{"compound": "CaO3", "space_group": "Aea2", "method": "r2SCAN", "strongest infrared line [cm-1]": 256, "strongest infrared line's intensity [km/mol]": 228, "total infrared intensity [km/mol]": 954, "highest polar longitudinal frequency [cm-1]": 928}
{"compound": "MnLiAs", "space_group": "P4/nmm", "system": "at 300 K", "method": "r2SCAN", "frequency below which heat is carried in 100 nm grains (50%) [cm-1]": 85, "frequency below which heat is carried in 100 nm grains (90%) [cm-1]": 227}
{"compound": "CuK3S2", "space_group": "R-3c", "method": "r2SCAN+rVV10", "rms displacement at 298 K (K, c) [Å]": 0.165, "rms displacement at 298 K (K, perpendicular to c) [Å]": 0.160, "rms displacement at 298 K (Cu, c) [Å]": 0.128, "rms displacement at 298 K (Cu, perpendicular to c) [Å]": 0.150, "rms displacement at 298 K (S, c) [Å]": 0.128, "rms displacement at 298 K (S, perpendicular to c) [Å]": 0.158}
{"compound": "Pd3Ti2", "space_group": "Cmcm", "method": "r2SCAN", "vibrational free energy (50 K) [meV/atom]": 28, "vibrational free energy (100 K) [meV/atom]": 24, "vibrational free energy (200 K) [meV/atom]": 3, "vibrational free energy (298 K) [meV/atom]": -28, "vibrational free energy (600 K) [meV/atom]": -168, "vibrational free energy (1000 K) [meV/atom]": -414}
{"compound": "rhombohedral GdCr3B4O12", "system": "at 600 K", "method": "r2SCAN+U", "cubic forces at classical thermal displacements percent of harmonic": 17, "four phonon percent of heat carrying phonons scattering": 18, "tunnelling percent of conductivity": 19}
{"compound": "BaSrMgAsP", "space_group": "Cmc21", "method": "r2SCAN+rVV10", "mean on site force constant (Ba) [N/m]": 64, "mean on site force constant (Sr) [N/m]": 84, "mean on site force constant (Mg) [N/m]": 83, "mean on site force constant (As) [N/m]": 87, "mean on site force constant (P) [N/m]": 93}
{"compound": "La4N2Te2S", "space_group": "C2/m", "system": "at 300 K", "method": "r2SCAN+rVV10", "median speed (heat carriers along the best direction) [km/s]": 1.5, "median lifetime (heat carriers along the best direction) [ps]": 10}
{"compound": "Sb2OSe2", "space_group": "C2/m", "system": "at 300 K", "method": "r2SCAN+rVV10", "cubic forces at classical thermal displacements percent of harmonic": 17, "four phonon percent of heat carrying phonons scattering": 12, "tunnelling percent of conductivity": 10}
{"compound": "Sr5(PO4)3F", "space_group": "P63/m", "method": "r2SCAN", "rms displacement along one axis at 298 K (Sr) [Å]": 0.087, "rms displacement along one axis at 298 K (P) [Å]": 0.072, "rms displacement along one axis at 298 K (O) [Å]": 0.106, "rms displacement along one axis at 298 K (F) [Å]": 0.155}
{"compound": "AlPbIO6", "space_group": "P312", "method": "r2SCAN", "vibrational free energy (50 K) [meV/atom]": 73, "vibrational free energy (100 K) [meV/atom]": 71, "vibrational free energy (200 K) [meV/atom]": 62, "vibrational free energy (298 K) [meV/atom]": 46, "vibrational free energy (600 K) [meV/atom]": -39, "vibrational free energy (1000 K) [meV/atom]": -204}
{"compound": "SrNb6O16", "space_group": "Amm2", "system": "electrons", "method": "HSE06 + SOC", "Seebeck coefficient at 300 K (doping 1e+18 per cm³) [μV/K]": -550, "Seebeck coefficient at 300 K (doping 1e+19 per cm³) [μV/K]": -357, "Seebeck coefficient at 300 K (doping 1e+20 per cm³) [μV/K]": -189, "Seebeck coefficient at 300 K (doping 1e+21 per cm³) [μV/K]": -37}
{"compound": "MnBaS2", "space_group": "Pnma", "method": "r2SCAN+rVV10 and HSE06", "electronic permittivity": 5.07, "refractive index": 2.25, "birefringence": 0.034, "reflectance below the gap": 0.148, "electronic polarisability [Å³ per formula unit]": 13.7, "highest polar longitudinal frequency [cm-1]": 411}
{"compound": "tolovkite (IrSbS)", "space_group": "P213", "system": "holes", "method": "r2SCAN + SOC", "highest power factor over relaxation time (300 K) [×10¹⁰ W/(m K² s)]": 17, "highest power factor over relaxation time (600 K) [×10¹⁰ W/(m K² s)]": 36, "highest power factor over relaxation time (900 K) [×10¹⁰ W/(m K² s)]": 49}
{"compound": "RbGeBr3", "space_group": "R3m", "method": "r2SCAN+rVV10", "spontaneous polarisation [μC/cm²]": 19.1, "switching barrier upper bound [meV/atom]": 5.5, "polar well depth upper bound [meV/atom]": 5.5, "ideal switching field upper bound [MV/cm]": 2.2, "non-polar reference's energy above the crystal [meV/atom]": 5.5}
{"compound": "MnGdGe2O7", "space_group": "Cmme", "method": "r2SCAN+U and HSE06", "electronic permittivity": 3.95, "ionic permittivity": 8.07, "refractive index": 1.99, "birefringence": 0.110, "reflectance below the gap": 0.109, "electronic polarisability [Å³ per formula unit]": 15.0}
{"compound": "2H-MoSe2", "space_group": "P63/mmc", "method": "r2SCAN + SOC", "remark": "The undoped crystal's own electrons and holes change the coefficient by 10 μV/K or more up to 10¹⁸ per cm³ at 900 K, and the second set's often at heavier doping and lower temperature too. Those values hang on the gap, and on giving electrons and holes the same relaxation time. r2SCAN usually makes a gap too narrow. HSE06 gives these bands a gap of 1.37 eV", "undoped conductivity over relaxation time (a, 600 K) [×10¹⁸ per Ω m s]": 0.00061, "undoped conductivity over relaxation time (a, 900 K) [×10¹⁸ per Ω m s]": 0.029, "undoped conductivity over relaxation time (c, 600 K) [×10¹⁸ per Ω m s]": 0.00057, "undoped conductivity over relaxation time (c, 900 K) [×10¹⁸ per Ω m s]": 0.025}
{"compound": "CdZnTe2", "space_group": "P-4m2", "method": "r2SCAN+rVV10", "rms displacement at 298 K (Cd, c) [Å]": 0.137, "rms displacement at 298 K (Cd, perpendicular to c) [Å]": 0.143, "rms displacement at 298 K (Zn, c) [Å]": 0.136, "rms displacement at 298 K (Zn, perpendicular to c) [Å]": 0.134, "rms displacement at 298 K (Te, c) [Å]": 0.117, "rms displacement at 298 K (Te, perpendicular to c) [Å]": 0.118}
{"compound": "cotunnite HfO2", "space_group": "Pnma", "method": "r2SCAN", "highest polar longitudinal frequency [cm-1]": 706}
{"compound": "Hf3TiO8", "space_group": "I-42m", "method": "r2SCAN", "remark": "signs depend on the cell's orientation", "electrons' part of the Pockels coefficient (r41) [pm/V]": 0.24, "electrons' part of the Pockels coefficient (r63) [pm/V]": 0.21}
{"compound": "α-BBO (BaB2O4)", "method": "r2SCAN", "volume [Å³ per atom]": 14.2, "experiment": "volume 14.01 Å³/atom (298 K, diffraction)"}
{"compound": "TbVO4", "space_group": "I41/amd", "method": "r2SCAN", "static dielectric constant": 10.9}
{"compound": "ScAgBaTe3", "space_group": "P21/m", "system": "at 300 K", "method": "r2SCAN+rVV10", "median speed (heat carriers along the best direction) [km/s]": 1.3, "median lifetime (heat carriers along the best direction) [ps]": 10}
{"compound": "ordered GaSb0.75As0.25", "space_group": "I-42m", "method": "r2SCAN+rVV10", "rms displacement along one axis at 0 K (Ga) [Å]": 0.045, "rms displacement along one axis at 0 K (Sb) [Å]": 0.038, "rms displacement along one axis at 0 K (As) [Å]": 0.041}
{"compound": "B-Ta2O5", "space_group": "C2/c", "method": "r2SCAN", "isochoric specific heat at 298 K [J/(g K)]": 0.294}